Crystal, Symmetry, Case, Method, Remark, Result, lab value
PtHfSe2Te2, P2/m, at 6 GPa, TPSS, -, D(E) averaged from about 0.2 eV below to about 0.2 eV above E_F 0.279 states/eV per atom, -
cubic Laves phase Fe2Y, -, "-4.5% biaxial strain in the (111) plane, other dimensions held", GGA-PBE, -, "D(E) averaged from about 0.2 eV below to about 0.2 eV above E_F 0.857 states/eV per atom; spin polarisation in the vicinity of the Fermi level 3.77 %; largest atomic spin magnetic moment 1.675 μB; average in-plane normal stress (+ tensile, − compressive) -13.53 GPa", "unstrained Fe2Y (cubic, Fd-3m): ordered moment 1.77 μB (for Fe, from net magnetization and neutron Y moment)"
PtPdSi2, Pmn21, -, LDA, -, D(E) averaged from about 0.2 eV below to about 0.2 eV above E_F 0.244 states/eV per atom, -
PdCo2Ge, Fm-3m, on the lattice of Co2NiGe, GGA-PBE, -, D(E) averaged from about 0.2 eV below to about 0.2 eV above E_F 1.113 states/eV per atom; average electron speed at the Fermi level 2.728 10⁵ m/s; spin polarisation in the vicinity of the Fermi level -58.52 %; largest atomic spin magnetic moment 1.118 μB, -
NiPd2PtGe4, Pm, -1.5% biaxial strain in the (001) plane, r²SCAN, -, "D(E) averaged from about 0.2 eV below to about 0.2 eV above E_F 0.308 states/eV per atom; energy difference ΔE with respect to the unstrained lattice 4.762 meV per atom; average in-plane normal stress (+ tensile, − compressive) -3.347 GPa", -
B2 HfCo, Pm-3m, -, GGA-PBE, doubtful, D(E) averaged from about 0.2 eV below to about 0.2 eV above E_F 0.732 states/eV per atom; spin polarisation in the vicinity of the Fermi level 15.39 %, -
Cu6Zn, R-3m, -1.5% biaxial strain in the (0001) plane, GGA-PBEsol, -, "D(E) averaged from about 0.2 eV below to about 0.2 eV above E_F 0.280 states/eV per atom; energy difference ΔE with respect to the unstrained lattice 5.410 meV per atom; average in-plane normal stress (+ tensile, − compressive) -4.721 GPa", -
Cu2LaSi2, I4/mmm, -, GGA-PBEsol, -, "D(E) averaged from about 0.2 eV below to about 0.2 eV above E_F 0.279 states/eV per atom; Drude ħω_p (rms average over x, y and z) 4.951 eV; basal-plane Drude plasma energy ħω_p 4.958 eV; ω_p ∥ c 4.937 eV; ρ_0λ averaged over transport directions 15.39 10⁻¹⁶ Ω m²; product of resistivity and electron mean free path in the ab plane 15.92 10⁻¹⁶ Ω m²", -
MoWSi4, C2/m, +2.25% biaxial strain in the (001) plane, LDA, -, D(E) averaged from about 0.2 eV below to about 0.2 eV above E_F 0.127 states/eV per atom, -
MnTe (manganese monotelluride), Fm-3m, -, GGA-PBE, not the ground state, D(E) averaged from about 0.2 eV below to about 0.2 eV above E_F 0.723 states/eV per atom; average electron speed at the Fermi level 5.215 10⁵ m/s; spin polarisation in the vicinity of the Fermi level -36.13 %; largest atomic spin magnetic moment 4.096 μB, "MnTe (NiAs type, P63/mmc): ordered moment 5 μB (for Mn)"
LaCd3, Fm-3m, at 3 GPa, LDA, -, D(E) averaged from about 0.2 eV below to about 0.2 eV above E_F 0.394 states/eV per atom; average electron speed at the Fermi level 7.602 10⁵ m/s, -
Co2NCl, P3m1, -, GGA-PBEsol, -, D(E) averaged from about 0.2 eV below to about 0.2 eV above E_F 0.979 states/eV per atom; average electron speed at the Fermi level 1.459 10⁵ m/s; spin polarisation in the vicinity of the Fermi level -37.63 %; largest atomic spin magnetic moment 1.601 μB, -
GeSi3C3Sn, P3m1, -, SCAN, -, D(E) averaged from about 0.2 eV below to about 0.2 eV above E_F 0.221 states/eV per atom, -
PdIr3GeSi3, Pm, -, revPBE, -, D(E) averaged from about 0.2 eV below to about 0.2 eV above E_F 0.236 states/eV per atom, -
MoTi2ZrN4, R3m, +2.4% biaxial strain in the (10-10) plane, GGA-PBEsol, -, "D(E) averaged from about 0.2 eV below to about 0.2 eV above E_F 0.466 states/eV per atom; energy difference ΔE with respect to the unstrained lattice 16.39 meV per atom; average in-plane normal stress (+ tensile, − compressive) 11.18 GPa", -
Ca2In3As3, P4mm, +0.5% uniaxial strain along [110], LDA, -, D(E) averaged from about 0.2 eV below to about 0.2 eV above E_F 0.282 states/eV per atom, -
RuZrSr2O6, I4/m, -1.6% biaxial strain in the (100) plane, GGA-PBE, -, "D(E) averaged from about 0.2 eV below to about 0.2 eV above E_F 0.265 states/eV per atom; spin polarisation in the vicinity of the Fermi level -98.60 %; largest atomic spin magnetic moment 1.072 μB; energy difference ΔE with respect to the unstrained lattice 6.637 meV per atom; average in-plane normal stress (+ tensile, − compressive) -5.059 GPa", -
PdTe2 (palladium ditelluride), P-3m1, at 1.5 GPa, r²SCAN, -, D(E) averaged from about 0.2 eV below to about 0.2 eV above E_F 0.464 states/eV per atom; average electron speed at the Fermi level 6.809 10⁵ m/s; melting point 1017 K, PdTe2 (P-3m1) at ambient pressure: melting point 1025 K
Mo2TiHfC4, C2/m, -, GGA-PBE, -, D(E) averaged from about 0.2 eV below to about 0.2 eV above E_F 0.338 states/eV per atom, -
Heusler SnMgNi2, -, -, LDA, -, D(E) averaged from about 0.2 eV below to about 0.2 eV above E_F 0.482 states/eV per atom; average electron speed at the Fermi level 6.716 10⁵ m/s, -
fluorite-type In2Pt, -, -, GGA-PBE, -, D(E) averaged from about 0.2 eV below to about 0.2 eV above E_F 0.396 states/eV per atom; average electron speed at the Fermi level 11.05 10⁵ m/s, -
L12 FeNi3, Pm-3m, +1% uniaxial strain along [111], GGA-PBEsol, -, D(E) averaged from about 0.2 eV below to about 0.2 eV above E_F 0.711 states/eV per atom; average electron speed at the Fermi level 3.349 10⁵ m/s; spin polarisation in the vicinity of the Fermi level -58.85 %; largest atomic spin magnetic moment 2.869 μB; energy difference ΔE with respect to the unstrained lattice 1.114 meV per atom; stress along the uniaxial loading direction (positive for tension) 3.621 GPa, "unstrained FeNi3 (Cu3Au type (L1_2), Pm-3m): ordered moment 2.97 μB (for Fe, 298 K, neutron diffraction and magnetization)"
TiHfN2, C2/m, "+2.4% biaxial strain in the (001) plane, other dimensions held", GGA-PBE, -, "D(E) averaged from about 0.2 eV below to about 0.2 eV above E_F 0.449 states/eV per atom; energy difference ΔE with respect to the unstrained lattice 22.60 meV per atom; average in-plane normal stress (+ tensile, − compressive) 13.33 GPa", -
NiCo2Ag, Pmm2, -, GGA-PBE, -, D(E) averaged from about 0.2 eV below to about 0.2 eV above E_F 1.171 states/eV per atom; average electron speed at the Fermi level 2.363 10⁵ m/s; spin polarisation in the vicinity of the Fermi level -71.01 %; largest atomic spin magnetic moment 1.803 μB, -